Calculated properties

| Crystal | Symmetry | System | Method | Remark | Result | experiment |
|---|---|---|---|---|---|---|
| Zn2Hg2CdTe5 | Imm2 | uniaxially strained by +1.5% along [100] | DFT-PBEsol | without LO-TO splitting | highest-frequency Γ mode without LO–TO splitting 175 cm^-1 | - |
| titanium disulfide (TiS2) | P-3m1 | - | r2SCAN+rVV10 | - | electronic DOS in a window of about ±0.2 eV centered on the Fermi energy 0.102 states/eV per atom | - |
| Li6SiWSe8 | P-42m | cell parameters taken from Li6SiWS8 | DFT-PBE | - | electronic DOS in a window of about ±0.4 eV centered on the Fermi energy 0.421 states/eV per atom | - |
| ordered InP0.5Sb0.5 | R3m | uniaxially strained by +2.4% along [1-100] | DFT-PBE | - | cell length a 4.521 Å; unit-cell parameter c 21.82 Å; D_calc 5.014 g/cm3; average nearest-neighbor distance 2.663 Å; shortest center-to-vertex distance in the Sb coordination polyhedron 2.804 Å; maximum distance from Sb to its first-shell neighbors 2.867 Å | - |
| ordered ScTe0.5Se0.5 | P3m1 | (0001) in-plane biaxial strain of +1.6% | vdW-DF2 | - | computed band gap 0.00 eV | - |
| Al2CoCu | P4/mmm | - | DFT-r2SCAN | - | electronic DOS in a window of about ±0.2 eV centered on the Fermi energy 0.443 states/eV per atom; average Fermi velocity 4.454 10⁵ m/s | - |
| lanthanum ferrite (LaFeO3) | P3m1 | - | DFT-PBEsol | - | directionally averaged hole effective mass (harmonic mean) 2.075 mₑ; largest atomic spin magnetic moment 3.520 μ_B | LaFeO3 (orthorhombic perovskite, Pnma): ordered moment = 3.9 μB (for Fe) |
| ordered Sc0.8In0.2N | R-3m | - | DFT-PBEsol | - | average volume per atom 11.5 Å³/atom | - |
| MgZn7O8 | Pm | -1.6% uniaxial strain along [010] | DFT-PBE | - | directionally averaged hole effective mass (harmonic mean) 0.539 mₑ; E_strain 1.176 meV/atom; uniaxial tensile stress (negative in compression) -1.941 GPa | - |
| aluminum niobate (AlNbO4) | P-4m2 | 5 GPa | DFT-PBEsol | doubtful | effective mass of electrons 0.68 mₑ | - |
| BaSrTi2O6 | Amm2 | +0.5% biaxial strain in the (010) plane | DFT-PBEsol | - | effective mass of electrons 0.64 mₑ | - |
| cubic thallium(I) iodide | - | - | rev-vdW-DF2 | - | isotropic shear modulus μ (Hill approximation) 9.52 GPa; Hill Young's modulus E_H 24.75 GPa; ΔE relative to Cmcm 10.52 meV/atom; Hill-averaged Poisson ratio 0.300; polycrystalline P-wave velocity 2.123 km s⁻¹ | - |
| iron platinum (FePt) | R-3m | - | r2SCAN+rVV10 | - | electronic DOS in a window of about ±0.2 eV centered on the Fermi energy 0.708 states/eV per atom; average Fermi velocity 4.912 10⁵ m/s; spin polarization ratio near the Fermi energy -53.83 %; largest atomic spin magnetic moment 3.072 μ_B | FePt (CuAuI type, P4/mmm): ordered moment = 2.8 μB (for Fe, 300 K, ordered, moment parallel to c, neutron diffraction) |
| 2H-ScCuO2 | P63/mmc | -0.8% biaxial strain in the (0001) plane | DFT-PBE | - | cell length a 3.223 Å; unit-cell parameter c 11.51 Å; D_calc 4.505 g/cm3; average nearest-neighbor distance 1.916 Å; shortest center-to-vertex distance in the Sc coordination polyhedron 2.128 Å; maximum distance from Sc to its first-shell neighbors 2.128 Å | unstrained ScCuO2 (P63/mmc): a = 3.216, c = 11.407 Å (100 K, diffraction) |
| HfSiC2 | P63mc | at 6 GPa | DFT-PBEsol | - | computed band gap 0.93 eV | - |
| ordered Sc0.5Ga0.5N | R-3m | cell parameters taken from ScInN2 | DFT-HSE06 | - | computed smallest valence-to-conduction band gap at the same k-point 2.647 eV | - |